ordered In0.5Ga0.25Al0.25Sb (R3m), ε_biax = +1% in the (0001) plane by DFT-PBEsol → volume 32.2 Å³ per atom
C1 N1 Nb1 V1 (P-6m2) by DFT (r2SCAN) → volume 11.6 Å³ per atom
Co1 Fe1 (R-3m) by DFT-PBEsol → volume 10.7 Å³ per atom [experiment: Co1 Fe1 (Pm-3m): volume 11.66 Å³/atom (diffraction)]
Hg1 Pb1 Zn2 (F-43m) by DFT (LDA) → volume 20.5 Å³ per atom
Ag8 Lu1 Rb1 Sb4 (C2/m) by PET-OMAD-S (machine-learned potential) → volume 22.0 Å³ per atom
TaW2Mo (P2/m), -2% uniaxial strain along [010] by SevenNet-0 (machine-learned potential) → volume 16.6 Å³ per atom
Ag1 Al6 Cu1 (P4/mmm), ε_biax = +0.8% in the (001) plane by DFT (LDA) → volume 15.4 Å³ per atom
Pr2TiAlO6 (R-3), -1% uniaxial strain along [0001] by SevenNet-l3i5 (machine-learned potential) → volume 11.6 Å³ per atom
Al1 As1 Bi1 In1 (Pmm2) by PET-OMat-S (machine-learned potential) → volume 31.3 Å³ per atom
zinc thiogallate (ZnGa2S4) (R-3m) by PBE+D3(BJ) → volume 20.1 Å³ per atom
ordered ZnS0.75Se0.25 (P3m1) by Stillinger-Weber (force field) → volume 20.6 Å³ per atom
NaCrO2 (C2/m), -3% biaxial strain in the (001) plane by DFT-PBEsol → volume 9.6 Å³ per atom